tetragonal Ca3PbS4 in P4/mmm (at 4 GPa) was studied in DFT (PBEsol) (remark: without LO-TO splitting), where its highest zone-center phonon equals 290 cm-1.
CaAsN in P21/m was studied in r2SCAN meta-GGA (remark: without LO-TO splitting), where its highest zone-center phonon equals 768 cm-1.
rhombohedral BeHgMg2S4 in R3m was studied in DFT (PBEsol) (remark: without LO-TO splitting), where its highest zone-center phonon equals 592 cm-1.
tetragonal PbSnSe2 in P4/mmm (+1.6% biaxial strain in the (001) plane, other dimensions held) was studied in PET-OMAD-S (machine-learned potential) (remark: without LO-TO splitting), where its highest zone-center phonon equals 91 cm-1.
Within HSEsol, β-MoB (+3.6% biaxial strain in the (100) plane) (remark: without LO-TO splitting) is found to have a highest zone-center phonon of 628 cm-1.
Within HSE06 hybrid DFT, trigonal PdCu2 in P-3m1 (remark: without LO-TO splitting) is found to have a highest zone-center phonon of 223 cm-1.
MnP-type PdSi in Pnma (-2.4% uniaxial strain along [001]) was studied in HSE06 hybrid DFT (remark: without LO-TO splitting), where its highest zone-center phonon equals 390 cm-1.
Within r2SCAN meta-GGA, monoclinic ordered Sr0.5Ca0.5O2 in C2 (remark: without LO-TO splitting) is found to have a highest zone-center phonon of 887 cm-1.
Within r2SCAN meta-GGA, Cs2TaOBrF4 in I4mm (remark: without LO-TO splitting) is found to have a highest zone-center phonon of 918 cm-1.
cubic MgGeF6 in Fm-3m (on the lattice of MgTiF6) was studied in DFT (PBEsol) (remark: without LO-TO splitting), where its highest zone-center phonon equals 635 cm-1.
monoclinic BaZnH2O2At2 in Cm was studied in PET-MAD-S 1.6+D3(BJ) (machine-learned potential) (remark: without LO-TO splitting), where its highest zone-center phonon equals 3680 cm-1.
Within rev-vdW-DF2, Y3RuZn2 in P4/mmm (remark: without LO-TO splitting) is found to have a highest zone-center phonon of 195 cm-1.
Within PET-OMat-S (machine-learned potential), Sr2Ga3Ge in Pmm2 (remark: without LO-TO splitting) is found to have a highest zone-center phonon of 243 cm-1.
Within PET-MAD-S 1.6 (machine-learned potential), Sn2Mg2S3Se in Pmm2 (remark: without LO-TO splitting) is found to have a highest zone-center phonon of 350 cm-1.
Within DFT-LDA, cubic NiAlSb in F-43m (remark: without LO-TO splitting) is found to have a highest zone-center phonon of 248 cm-1.
tetragonal Sn2PbSi5 in P-42m (-2.25% uniaxial strain along [001], other dimensions held) was studied in DFT (PBEsol) (remark: without LO-TO splitting), where its highest zone-center phonon equals 434 cm-1.
Within rigid-ion Morse (force field), monoclinic MgSiO3 in C2/m (remark: without LO-TO splitting) is found to have a highest zone-center phonon of 924 cm-1. Experimentally, MgSiO3 (R-3) has a highest zone-centre phonon of 802 cm⁻¹ (powder, 293 K, Raman spectroscopy).
Within PET-OMat-S (machine-learned potential), tetragonal Pt2CdGa in P4/mmm (remark: without LO-TO splitting) is found to have a highest zone-center phonon of 202 cm-1.
cubic TiPd7 in Fm-3m (+1.5% biaxial strain in the (001) plane) was studied in PET-OMat-S (machine-learned potential) (remark: without LO-TO splitting), where its highest zone-center phonon equals 218 cm-1.
Within r2SCAN meta-GGA, triclinic K2SnSe3 in P-1 (-0.5% biaxial strain in the (001) plane) (remark: without LO-TO splitting) is found to have a highest zone-center phonon of 267 cm-1.
monoclinic ordered MgZnSn0.5Si0.5O4 in C2/m was studied in rigid-ion Morse (force field) (remark: without LO-TO splitting), where its highest zone-center phonon equals 833 cm-1.
Within HSE06 hybrid DFT, TaPd2 in Cmcm (+1.6% biaxial strain in the (001) plane) (remark: doubtful; without LO-TO splitting) is found to have a highest zone-center phonon of 215 cm-1.
Within HSE06 hybrid DFT, trigonal In4Bi in P-3m1 (remark: without LO-TO splitting) is found to have a highest zone-center phonon of 106 cm-1.
ScNi4Pb in Cmmm was studied in DFT-LDA (remark: without LO-TO splitting), where its highest zone-center phonon equals 346 cm-1.